Computed values

ZrIr₂In (#47)
functional: DFT-PBEsol
Poisson's ratio (Voigt–Reuss–Hill average): 0.324
vL (polycrystal): 4.674 km s⁻¹
transverse acoustic velocity vT in polycrystalline form: 2.384 km s⁻¹
Debye characteristic temperature from elastic data: 309.7 K

V₂Ti₂CN (#6)
functional: DFT-PBEsol
remark: doubtful: it relaxed to a cell whose proportions differ from the given one's by over 8%
V/N: 11 Å³/atom

Ca₄AuCu (#97)
functional: DFT-HSE06
V/N: 30 Å³/atom

Mg₂HgP₂ (#156)
functional: WC
remark: doubtful: the gap is so narrow that the bands may be inverted
hole conductivity effective mass (directional harmonic mean): 0.333 m_0

Zn₃InGaSe₆ (#160)
functional: MACE-MPA-0 (machine-learned potential)
remark: doubtful: the cells may differ in a second way, such as a distortion that only some of them made, so their differences needn't come from the stated change
E_form: -0.6 eV/atom

LaZrNi₂ (#38)
functional: DFT-r2SCAN
V/N: 19 Å³/atom

pyrochlore Lu₂V₂O₇, +1.2% uniaxial strain along [110]
functional: r2SCAN+D3(BJ)
V/N: 11 Å³/atom

LaScTa₂O₈ (#5), -3% biaxial strain in the (100) plane
functional: DFT-PBEsol
E(ε) − E(0): 22.51 meV per atom
⟨σ∥⟩ (tension positive): -10.29 GPa

CaZnCdGaAl (#5)
functional: DFT (LDA)
calculated electronic band gap: 0.0 eV

TiSSe (#166)
functional: optB88-vdW
DOS within ~0.2 eV of EF: 0.248 states/eV per atom

InAl₂P₃ (#44), +2.4% biaxial strain in the (001) plane, other dimensions held
functional: GFN1-xTB (tight binding)
E(ε) − E(0): 11.99 meV per atom
⟨σ∥⟩ (tension positive): 3.305 GPa

Zr₃Au₆Fe₂Co (#12)
functional: BEEF-vdW
E_form: -0.1 eV/atom

VSn (I4/mmm)
functional: DFT-r2SCAN
phonon contribution to the basal-plane electrical resistivity at 300 K: 40.18 μΩ-cm
phonon-limited resistivity along the c axis at 300 K: 291.9 μΩ-cm
λep: 0.565
electron mean free path λ (300 K): 2.838 nm

Zr₃NbZn₂ (#123)
functional: MACE-MPA-0 (machine-learned potential)
V/N: 19 Å³/atom

Nb₂O₂IBr₃ (#1)
functional: CHGNet 0.3.0+D3(BJ) (machine-learned potential)
remark: without LO-TO splitting
highest-frequency Γ mode without LO–TO splitting: 447 cm⁻¹

Mg4LaY (F-43m), -4.5% biaxial strain in the (110) plane, other dimensions held
functional: DFT (LDA)
DOS within ~0.2 eV of EF: 1.011 states/eV per atom

α-AgGaO₂ (#166), +6.75% shear strain between [1-100] and [11-20]
functional: WC
calculated electronic band gap: 0.5 eV
observed: unstrained AgGaO2 (α, delafossite, R-3m): band gap 2.38 eV

VSiW (#107)
functional: DFT-HSE06
calculated electronic band gap: 0.0 eV

Rb₂NbF₄ (#69)
functional: PET-OMat-S (machine-learned potential)
maximum zone-centre phonon frequency ω_max of the modelled cell: 494.4 cm⁻¹

CN (Pnnm), +2.4% biaxial strain in the (010) plane
functional: PBEsol on HSE06 bands + spin-orbit coupling
one-third of the trace of the electron mobility tensor at 300 K: 48.69 cm²/(V s)
mean electron mobility in the plane of strain at 300 K: 30.95 cm²/(V s)
μe,⊥(300 K) along the strain-plane normal: 84.17 cm²/(V s)
directionally averaged hole mobility at 300 K: 878.8 cm²/(V s)
hole mobility at 300 K averaged over directions in the strained plane: 556.0 cm²/(V s)
p-type carrier mobility at 300 K, perpendicular to the plane of applied strain: 1524 cm²/(V s)

AuBr3 (P-1), at 1.5 GPa
functional: DFT (LDA)
V/N: 25 Å³/atom
observed: AuBr3 (P21/c) at ambient pressure: volume 30.66 Å³/atom (diffraction)

RhPt₃ (#221)
functional: DFT (LDA)
V/N: 14 Å³/atom

NbH (#66)
functional: r2SCAN-L
V/N: 10 Å³/atom

ordered Hf₀.₂₅Zr₀.₇₅N (#47)
functional: DFT-r2SCAN
DOS within ~0.2 eV of EF: 0.306 states/eV per atom